DFT results

In the lab, unstrained CaC2 (P-1) shows a volume of 16.32 Å³/atom (diffraction).
Q: What does DFT-PBEsol give for CaC2-I (I4/mmm) (+1% uniaxial strain along [110])?
A: The volume is 15.6 Å³ per atom.

Experimentally, Al3Ta (I4/mmm) has a volume of 15.75 Å³/atom (293 K, diffraction).
Q: What does DFT-PBEsol give for D022 Al3Ta (I4/mmm, No. 139)?
A: The volume is 15.6 Å³ per atom.

Q: What does DFT-PBEsol give for tetragonal TiZrN (P4/nmm, No. 129)?
A: The volume is 13.6 Å³ per atom.

Experiment gives C (Fd-3m) a volume of 5.67 Å³/atom (293 K, diffraction).
Task: estimate the optB88-vdW result for C (Fd-3m).
Answer: volume 5.7 Å³ per atom

As measured, NaH (Fm-3m) has a volume of 14.53 Å³/atom (diffraction).
Task: estimate the MS2 result for cubic NaH (Fm-3m, No. 225).
Answer: volume 13.5 Å³ per atom

In experiments on PtAl2 (Fm-3m) at ambient pressure, the volume is 17.20 Å³/atom (diffraction).
Task: estimate the DFT-PBEsol result for fluorite-type PtAl2 (Fm-3m) (at 3 GPa).
Answer: volume 16.7 Å³ per atom

Task: estimate the DFT-PBEsol result for L21 AlCu2Zr.
Answer: volume 14.7 Å³ per atom

Q: What does DFT-PBE give for cubic PbGe (F-43m, No. 216)?
A: The volume is 33.2 Å³ per atom.

Measurements on SrF2 (Fm-3m) at ambient pressure find a volume of 15.54 Å³/atom (diffraction).
Task: estimate the DFT (LDA) result for fluorite-type SrF2 (under 6 GPa pressure).
Answer: volume 14.3 Å³ per atom

Task: estimate the DFT-PBEsol result for InAl2N3 (I-4m2).
Answer: volume 12.0 Å³ per atom

Q: What does PBE+D3(BJ) give for tetragonal ordered AlSb0.5P0.5 (P-4m2, No. 115)?
A: The volume is 24.4 Å³ per atom.

Q: What does DFT-PBEsol give for NaBiS2 (R-3m)?
A: The volume is 23.5 Å³ per atom.

When RuTi (Pm-3m) is measured, the volume is 14.47 Å³/atom (diffraction).
Task: estimate the DFT (LDA) result for B2 RuTi (Pm-3m, No. 221).
Answer: volume 13.8 Å³ per atom

Q: What does PET-OMat-S (machine-learned potential) give for tetragonal MgNaGe (P4/nmm, No. 129)?
A: The volume is 24.0 Å³ per atom.

Q: What does PBE+D3(BJ) give for Ge3Si (P3m1)?
A: The volume is 22.2 Å³ per atom.

Q: What does DFT-PBEsol give for tetragonal InTi2 (I4/mmm, No. 139)?
A: The volume is 18.1 Å³ per atom.